Simulation summary

Compound & Space group & System & Functional & Remark & Result & expt. \\
\hline
orthorhombic yttrium sesquitelluride (Y$_2$Te$_3$) & #70 & - & DFT-r2SCAN & - & shear modulus 22 GPa; Young's modulus 54 GPa & - \\
cubic K$_3$Li$_4$Ba$_4$Zn$_4$InF$_{24}$ & #215 & - & DFT-r2SCAN & - & net magnetic moment 0.0 μB per atom & - \\
monoclinic Ba$_2$CaBeO$_4$(001) surface & #14 & - & r²SCAN+rVV10 & about 1.5 eV more on a face of like energy & semilocal ionisation energy 2.05 eV; semilocal electron affinity -1.50 eV & - \\
Nb2W2O11 & C2/m & - & r²SCAN+rVV10 & - & density 6.23 g/cm³; energy above competing phases 63 meV/atom; cohesive energy 6.66 eV/atom & - \\
TlTaO3 & Pm-3m & - & r²SCAN+rVV10 & - & formation energy -2.4 eV per atom & - \\
orthorhombic Ho$_4$GaSbS$_9$ & #41 & - & DFT-HSE06 & - & formation energy -1.7 eV per atom & - \\
cubic PbTh$_3$O$_8$ & #217 & - & DFT-r2SCAN & - & shear modulus 71 GPa; Young's modulus 187 GPa & - \\
monoclinic GaV$_3$O$_9$ & #15 & - & an optimally tuned hybrid (PBE-based) & - & tuned share of exact exchange at short range 20.8 %; spread of the Wannier function that it's tuned on 1.05 Å² & - \\
monoclinic BiNb$_2$S$_4$ & #5 & - & r²SCAN+rVV10 & - & bulk modulus 79 GPa & - \\
tetragonal Cu$_2$BeSiTe$_4$ & #82 & - & r²SCAN+rVV10 & - & formation energy -0.2 eV per atom & - \\
rhombohedral samarium cobalt oxide (SmCoO$_3$) & #167 & ISPIN = 1 & r²SCAN+U & - & volume 10 Å³ per atom & SmCoO3 (Pm-3m): volume 10.55 Å³/atom (diffraction) \\
orthorhombic YTcSi$_2$ & #63 & elements: metals & DFT-r2SCAN & - & energy of the cheapest swap of two unlike atoms 1.20 eV & - \\